DFT results

tetragonal AlNaS2 in I4/mcm, tetragonal by r²SCANh -> E_f -1.4 eV atom⁻¹
cubic CdF2 by r²SCAN+rVV10 -> mean atomic volume 13 Å^3/atom; vs experiment: volume = 13.03 Å³/atom (diffraction)
tetragonal ZrGdSb in I4/mmm, tetragonal by r²SCAN -> modulus of rigidity 37 GPa, E-modulus 95 GPa
rhombohedral TaGaO3 in R-3, rhombohedral by r²SCAN -> crystallographic density Dx 6.01 g cm⁻³, ΔE vs. competing phases 187 meV atom⁻¹, E_coh per atom 6.19 eV atom⁻¹
orthorhombic CoNbGe in Pnma, orthorhombic by r²SCAN -> E_f -0.4 eV atom⁻¹
monoclinic Lu2Te4O11 in C2/c, monoclinic by r²SCAN -> crystallographic density Dx 7.16 g cm⁻³, ΔE vs. competing phases -6 meV atom⁻¹, E_coh per atom 4.85 eV atom⁻¹
Lu2MnCo3 in R-3m by r²SCAN -> largest site-resolved magnetic moment 3.26 μB, saturation magnetization 0.84 T, Fermi-level spin polarization magnitude 33 %, E(lowest non-FM order) − E(FM) 93 meV per magnetic atom
tetragonal Pt4NaSi4 in I422, tetragonal by r²SCAN -> mean atomic volume 18 Å^3/atom
orthorhombic AgIO3 in Pnma, orthorhombic by r²SCAN -> crystallographic density Dx 5.92 g cm⁻³, ΔE vs. competing phases 27 meV atom⁻¹, E_coh per atom 2.82 eV atom⁻¹; vs experiment: AgIO3 (orthorhombic, Pca21): density = 5.89 g/cm³
alpha-quartz SiO2 in P3221, trigonal by GGA-PBE -> crystallographic density Dx 2.49 g cm⁻³, ΔE vs. competing phases 10 meV atom⁻¹, E_coh per atom 6.38 eV atom⁻¹; vs experiment: density = 2.6 g/cm³ (α-quartz, single crystal), cohesive energy = 6.41 eV per atom (α-quartz)
UAlSi in P6/mmm by GGA-PBE -> E_f -0.1 eV atom⁻¹
hexagonal Ga3Ti4 in P6/mmm, hexagonal by the RPA on formation and cohesion (on PBEsol's orbitals) -> cohesive energy in the random-phase approximation 4.09 eV atom⁻¹
monoclinic Pt2NiLiO6 in C2/m, monoclinic by r²SCAN+U -> calculated Eg 0.6 eV
rhombohedral ReVF6 in R-3, rhombohedral by r²SCAN+U+rVV10 -> net magnetization 0.0 μB/atom
tetragonal LaN2 in P42/mnm, tetragonal by GGA-PBE -> calculated Eg 0.0 eV
Heusler InPd2Lu by r²SCAN -> modulus of rigidity 41 GPa, E-modulus 111 GPa
monoclinic Li2MgC2O6 in C2/m, monoclinic by r²SCAN+rVV10 -> crystallographic density Dx 2.43 g cm⁻³, ΔE vs. competing phases 42 meV atom⁻¹, E_coh per atom 5.52 eV atom⁻¹
monoclinic Co2As2O5 in C2, monoclinic by r²SCAN+U -> calculated smallest valence-to-conduction band separation at the same k-point 3.44 eV
orthorhombic GdRb5S4 in Pmmn, orthorhombic by GGA-PBE -> E_f -1.3 eV atom⁻¹
tetragonal Pd2NiHf6 in I4/mcm, tetragonal by GGA-PBE -> crystallographic density Dx 12.87 g cm⁻³, ΔE vs. competing phases 49 meV atom⁻¹, E_coh per atom 6.03 eV atom⁻¹, DOS(EF) 0.98 per eV per atom
GdPtSb in P63mc by r²SCAN -> E_f -1.2 eV atom⁻¹
rhombohedral SrRbCl3 in R-3, rhombohedral by r²SCAN+rVV10 -> crystallographic density Dx 2.63 g cm⁻³, ΔE vs. competing phases 61 meV atom⁻¹, E_coh per atom 3.97 eV atom⁻¹
cubic BiLuBa2O6 in Fm-3m, cubic by DD-r²SCANH with spin-orbit coupling -> calculated Eg 4.3 eV
monoclinic Cr2S3 in C2/m, monoclinic by r²SCAN -> E_f -1.0 eV atom⁻¹; vs experiment: Cr2S3 (phase not stated): formation enthalpy = -110 kcal/mol (298 K)